Cu₂Y₂O₅ in Pna2₁; HSE06; theoretical min. direct gap: 3.63 eV; density: 5.43 g cm⁻³; formation energy with respect to competing phases: 3 meV/atom
SnGe2Si2 in I-4; HSE06; theoretical min. direct gap: 1.77 eV; theoretical Eg (with SOC): 0.96 eV
ZnSr₂Ge in P2₁/m; HSE06; theoretical min. direct gap: 0.37 eV; theoretical Eg (with SOC): 0.14 eV
Al₂CdCuSi₃BN₈ in Pc; HSE06; theoretical min. direct gap: 3.88 eV; density: 4.63 g cm⁻³
ScTbCaO₄ in P2₁2₁2₁; HSE06 (remark: 4f levels left out); theoretical min. direct gap: 6.09 eV; theoretical Eg (with SOC): 6.06 eV
cesium hexaiodohafnate in Fm3̄m; HSE06; theoretical min. direct gap: 3.05 eV; theoretical Eg (with SOC): 2.79 eV
K₂HfO₄ in C2/c; HSE06; theoretical min. direct gap: 5.47 eV; theoretical Eg (with SOC): 5.43 eV
magnesium aluminium oxide in Imma; HSE06; theoretical min. direct gap: 6.71 eV; density: 3.61 g cm⁻³; formation energy with respect to competing phases: 41 meV/atom [experiment: MgAl2O4 (Fd-3m): density = 3.6 g/cm³]
CoBiO₄ in P2/c; r²SCAN+U; theoretical min. direct gap: 0.58 eV
Ga4SbAsP2 in Pmn21; HSE06; theoretical min. direct gap: 1.37 eV; theoretical Eg (with SOC): 1.30 eV
strontium nitride chloride in R3̄m; HSE06; theoretical min. direct gap: 2.88 eV
Sc₆Ba₅O₁₄ in Cmc2₁; HSE06; theoretical min. direct gap: 5.06 eV
AlLi₅Cs₆As₂Te₂S₂ in Pccm; HSE06; theoretical min. direct gap: 2.44 eV; theoretical Eg (with SOC): 2.34 eV
MgTe in F-43m; HSEsol; theoretical min. direct gap: 3.25 eV; theoretical Eg (with SOC): 2.96 eV; density: 3.80 g cm⁻³; formation energy with respect to competing phases: -473 meV/atom [experiment: band gap = 3.6 eV, band gap = 3.5 eV (quoted in the Experimental column of Table 1); MgTe (hexagonal, P63mc): density = 3.86 g/cm³]
TaScPbBaO₆ in R3m; r²SCAN; theoretical min. direct gap: 3.69 eV
VInI₃ in Cmcm; HSE06; theoretical min. direct gap: 2.80 eV
KInSb2 in P42/mnm; HSE06; theoretical min. direct gap: 1.34 eV; theoretical Eg (with SOC): 0.84 eV
ordered In₀.₄Al₀.₆As in Pmn2₁; HSE06; theoretical min. direct gap: 1.29 eV
Cu3TaTe4 in P-43m; HSE06; theoretical min. direct gap: 2.28 eV; theoretical Eg (with SOC): 1.67 eV
BiCuS2 in Pnma; HSE06; theoretical min. direct gap: 1.43 eV; theoretical Eg (with SOC): 1.02 eV [experiment: band gap = 1.65 eV (approximate value), band gap = 1.65 eV]
cubic perovskite thallium magnesium trifluoride; HSE06; theoretical min. direct gap: 5.34 eV
SrGeSi₅N₈ in Cm; HSE06; theoretical min. direct gap: 4.91 eV; theoretical Eg (with SOC): 4.63 eV; density: 3.80 g cm⁻³; formation energy with respect to competing phases: 32 meV/atom
Cs11Sb3O13 in P1; HSE06; theoretical min. direct gap: 2.15 eV
Ta₂TiO₇ in P1̄; HSE06; theoretical min. direct gap: 4.02 eV; density: 6.54 g cm⁻³
W₇In₈Se₁₅S₇ in R3; HSE06; theoretical min. direct gap: 0.98 eV; theoretical Eg (with SOC): 0.84 eV
PdSrO₃ in Pnma; HSE06; theoretical min. direct gap: 1.28 eV; theoretical Eg (with SOC): 1.27 eV
ZnMoN2 in P63/mmc; HSE06; theoretical min. direct gap: 2.37 eV
HgZn₂S₃HCl in P2₁/m; HSE06+D3; theoretical min. direct gap: 2.62 eV; theoretical Eg (with SOC): 2.62 eV; density: 4.72 g cm⁻³; formation energy with respect to competing phases: 34 meV/atom
GdBiO3 in R-3; HSE06; theoretical min. direct gap: 3.89 eV; theoretical Eg (with SOC): 3.68 eV [experiment: GdBiO3 (fluorite-type cubic, Fm-3m): band gap = 2.25 eV (powder, UV-Vis diffuse reflectance)]
Ti₃Zn₄Ge₃O₁₆ in P1; r²SCAN; theoretical min. direct gap: 2.42 eV
HfSi₂N₄ in P3̄m1; HSE06; theoretical min. direct gap: 2.64 eV; theoretical Eg (with SOC): 2.06 eV
AsF5 in P63/mmc; HSE06; theoretical min. direct gap: 7.27 eV